DFT results

According to r²SCANh, tausonite (TiSrO<sub>3</sub>) has a computed smallest valence-to-conduction band gap at the same k-point of 3.306 eV. Measurements on it find a smallest direct gap of 3.75 eV (cubic perovskite).
According to PBEsol0, GeSi<sub>2</sub>N<sub>4</sub> (P2<sub>1</sub>/m, monoclinic) has a computed smallest valence-to-conduction band gap at the same k-point of 5.961 eV.
At the HSE06@PBE level, InNO<sub>4</sub> (P3<sub>2</sub>21, trigonal) (-1% uniaxial strain parallel to [11-20]) shows a computed smallest valence-to-conduction band gap at the same k-point of 3.767 eV.
At the HSEsol level, ScYSi<sub>2</sub>O<sub>7</sub> (C2, monoclinic) ((100) biaxial strain, ε = +1.6%) shows a computed smallest valence-to-conduction band gap at the same k-point of 6.677 eV.
According to HSE, defect pyrochlore TaAgO<sub>3</sub> ((110) biaxial strain, ε = -1.2%) has a computed smallest valence-to-conduction band gap at the same k-point of 3.106 eV.
According to PBE0, GaAlSb2 (P3m1) (-1.5% biaxial strain in the (11-20) plane) has a computed smallest valence-to-conduction band gap at the same k-point of 1.207 eV.
At the WC level, NbScO<sub>4</sub> (P-4m2, tetragonal) shows a computed smallest valence-to-conduction band gap at the same k-point of 2.193 eV. Experiment gives NbScO4 (monoclinic wolframite-type, P2/c) a band gap of 4.8 eV (powder, UV-vis diffuse reflectance).
At the GGA-PBE level, ordered Ge<sub>0.125</sub>Si<sub>0.875</sub>C (P3m1, trigonal) (-2.25% uniaxial strain parallel to [0001]) shows a computed smallest valence-to-conduction band gap at the same k-point of 3.255 eV.
At the PBE0@PBE level, ordered Sn<sub>0.5</sub>Si<sub>0.5</sub>O<sub>2</sub> (P2<sub>1</sub>/c, monoclinic) (at the lattice parameters of SnGeO<sub>4</sub>) shows a computed smallest valence-to-conduction band gap at the same k-point of 3.365 eV.
According to GW (G₀W₀@PBEsol), CoNaO<sub>2</sub> (P-3m1, trigonal) has a computed smallest valence-to-conduction band gap at the same k-point of 1.683 eV.
According to RPBE, NbTaLi<sub>2</sub>O<sub>6</sub> (R3, rhombohedral) has a computed smallest valence-to-conduction band gap at the same k-point of 3.458 eV.
According to PW91, Cd2SeTe (P3m1) (+3% biaxial strain in the (0001) plane) has a computed smallest valence-to-conduction band gap at the same k-point of 0.304 eV.
At the HSE06@PBE level, MgS (P6<sub>3</sub>mc, hexagonal) shows a computed smallest valence-to-conduction band gap at the same k-point of 4.644 eV.
At the GGA-PBEsol level, ordered Si<sub>0.125</sub>Ge<sub>0.875</sub> (P-43m, cubic) ((001) biaxial strain, ε = -1%) (remark: doubtful: the gap is so narrow that the bands may be crossed or inverted) shows a computed smallest valence-to-conduction band gap at the same k-point of 0.053 eV.
At the GGA-PBEsol level, a sheet of WMoS4 (+2% uniaxial strain in its plane, at right angles to a shortest lattice vector) shows a computed smallest valence-to-conduction band gap at the same k-point of 1.726 eV.
At the GGA-PBEsol level, MgSe<sub>2</sub>O<sub>5</sub> (C2/c, monoclinic) (+2.4% uniaxial strain parallel to [001]) shows a computed smallest valence-to-conduction band gap at the same k-point of 3.460 eV.
At the GW (G₀W₀@PBE) level, AlNi<sub>2</sub>Ti<sub>2</sub>P (R3m, rhombohedral) (remark: doubtful: the step to a band edge, which was taken from another method's bands, may not hold here) shows a computed smallest valence-to-conduction band gap at the same k-point of 0.668 eV.
At the PBE+rVV10L level, KLaTi2O6 (I-42m) (-1.5% biaxial strain in the (001) plane) shows a computed smallest valence-to-conduction band gap at the same k-point of 2.085 eV.
According to PBE+D3(BJ), Sn<sub>4</sub>TiS<sub>8</sub>Se<sub>2</sub> (P3m1, trigonal) has a computed smallest valence-to-conduction band gap at the same k-point of 0.179 eV.
At the PBEsol+D3(BJ) level, SnSi<sub>2</sub>O<sub>6</sub> (C2, monoclinic) (at the lattice parameters of GeSi<sub>2</sub>O<sub>6</sub>) shows a computed smallest valence-to-conduction band gap at the same k-point of 3.516 eV.
According to DFT-LDA, ordered Ga<sub>0.5</sub>Al<sub>0.5</sub>N (Cm, monoclinic) has a computed smallest valence-to-conduction band gap at the same k-point of 3.091 eV.
At the HSE level, Al4TeSeS2 (P3m1) (+0.5% biaxial strain in the (0001) plane) shows a computed smallest valence-to-conduction band gap at the same k-point of 1.945 eV.
At the B3PW91 level, CuSbCl<sub>4</sub> (C2/m, monoclinic) shows a computed smallest valence-to-conduction band gap at the same k-point of 1.919 eV.
According to GGA-PBE, fergusonite NbYO<sub>4</sub> (C2/c, monoclinic) has a computed smallest valence-to-conduction band gap at the same k-point of 3.744 eV. Experimentally, it has a band gap of 4.55 eV (monoclinic fergusonite, powder, UV-vis diffuse reflectance).
At the r²SCAN level, AuYTe2 (P3m1) shows a computed smallest valence-to-conduction band gap at the same k-point of 0.363 eV.
According to WC, Zr<sub>2</sub>Pb<sub>3</sub>O<sub>7</sub> (I4/mmm, tetragonal) has a computed smallest valence-to-conduction band gap at the same k-point of 2.013 eV.
According to TPSS, ordered Ba<sub>0.5</sub>Sr<sub>0.5</sub>H<sub>2</sub> (P4/mmm, tetragonal) has a computed smallest valence-to-conduction band gap at the same k-point of 1.490 eV.
According to DFT-LDA, ordered AlSe<sub>0.5</sub>S<sub>0.5</sub> (P-6m2, hexagonal) (under biaxial strain of +4.5% in the (0001) plane, other dimensions fixed) has a computed smallest valence-to-conduction band gap at the same k-point of 1.376 eV.
At the r²SCAN level, W3MoO12 (I4mm) (-1.6% uniaxial strain along [110]) shows a computed smallest valence-to-conduction band gap at the same k-point of 0.682 eV.
According to GW (G₀W₀@PBE), Ga<sub>2</sub>InP<sub>2</sub>As (P3m1, trigonal) has a computed smallest valence-to-conduction band gap at the same k-point of 0.637 eV.
At the HSE level, Ba<sub>2</sub>Si (Fm-3m, cubic) ((001) biaxial strain, ε = -0.75%) shows a computed smallest valence-to-conduction band gap at the same k-point of 0.263 eV.
At the BLYP level, AgSrSBr (P4/nmm, tetragonal) shows a computed smallest valence-to-conduction band gap at the same k-point of 1.448 eV.